Simulation summary

formula; space group; system; method; volume [Å³/atom]; experiment
Mo2TaTi; Pmmm; -; PBEsol; 15.8; -
cerium hexaboride; Pm-3m; -0.5% uniaxial deformation along [111]; SevenNet-l3i5 (machine-learned potential); 9.9; unstrained CeB6 (Pm-3m): volume 10.12 Å³/atom (165 K, diffraction)
TiO2(B); C2/m; +3.6% uniaxial strain along [010]; GFN1-xTB (tight binding); 10.7; unstrained TiO2 (P42/mnm): volume 10.41 Å³/atom (diffraction)
low quartz (silica); -; (0001) in-plane biaxial strain of -2.4%; Vashishta (force field); 12.2; unstrained SiO2 (P3121): volume 12.56 Å³/atom (diffraction)